First-principles data

PBEsol run on stannite copper manganese tin selenide in I-42m, No. 121, on the lattice of Cu2HgSnSe4 finished: net magnetic moment μ = 0.60 μ_B/atom
TPSS run on Na2Mn3VO8 in R-3m, No. 166 finished: net magnetic moment μ = 0.72 μ_B/atom
PBEsol run on FeCo2Pt in Cm, No. 8 finished: net magnetic moment μ = 1.65 μ_B/atom
revPBE run on CoWS2Br2, sheet (remark: doubtful) finished: net magnetic moment μ = 0.26 μ_B/atom
PBEsol run on Cr2OSe in R-3m, No. 166, on the lattice of Mn2OSe finished: net magnetic moment μ = 1.85 μ_B/atom
PBE run on FeLa2BiO6 in R-3, No. 148, -1.6% uniaxial strain along [1-100] finished: net magnetic moment μ = 0.50 μ_B/atom
PW91 run on FeCo3 in P4/mmm, No. 123, +2% biaxial strain in the (100) plane, other dimensions held finished: net magnetic moment μ = 1.91 μ_B/atom
PBE run on Fe2CoCu in P2/m, +2.4% biaxial strain in the (001) plane finished: net magnetic moment μ = 1.72 μ_B/atom
PBE+U run on YMn2O4 in R-3m finished: net magnetic moment μ = 1.29 μ_B/atom
PBE run on AgAuCo2In8 in P422, No. 89 finished: net magnetic moment μ = 0.07 μ_B/atom
PBE+U run on Mn4AuNi3O12 in Im-3, No. 204 finished: net magnetic moment μ = 0.85 μ_B/atom
PBE run on CuZnSn2O6 in R3, No. 146 finished: net magnetic moment μ = 0.10 μ_B/atom
PBEsol run on Fe2Co3Pt3 in P4mm, No. 99 finished: net magnetic moment μ = 1.45 μ_B/atom
PBE run on FeNi2 in Cmmm, No. 65, +1.5% biaxial strain in the (100) plane finished: net magnetic moment μ = 1.34 μ_B/atom [observed: unstrained FeNi2 (alloy, Fm-3m): saturation moment per atom 1.444 μB (2 K, SQUID)]
PBEsol+U run on CdMnCl4, 2D form, +3.6% biaxial strain in its plane finished: net magnetic moment μ = 0.83 μ_B/atom
PBE run on europium digermanide in P6/mmm, No. 191, +3% biaxial strain in the (0001) plane finished: net magnetic moment μ = 2.35 μ_B/atom
PBEsol run on Fe2Mo in P63/mmc (remark: doubtful) finished: net magnetic moment μ = 0.41 μ_B/atom
PBE run on FeNi3B4 in Cm finished: net magnetic moment μ = 0.06 μ_B/atom
PBE run on CdCuSn2O6 in R3, No. 146 finished: net magnetic moment μ = 0.10 μ_B/atom
revTPSS run on vanadium(III) chloride, 2D form (remark: not the ground state) finished: net magnetic moment μ = 0.00 μ_B/atom
LDA (VWN) run on Co3Pd in C2/m, No. 12, spins ferromagnetic finished: net magnetic moment μ = 1.33 μ_B/atom
r²SCAN run on double perovskite Sr2NiOsO6 in I4/m, No. 87 finished: net magnetic moment μ = 0.40 μ_B/atom
r²SCAN run on Cu2FeGeS4 in I-42m finished: net magnetic moment μ = 0.50 μ_B/atom
LAK run on Bi2RuFeO6 in C2/m, No. 12 finished: net magnetic moment μ = 0.60 μ_B/atom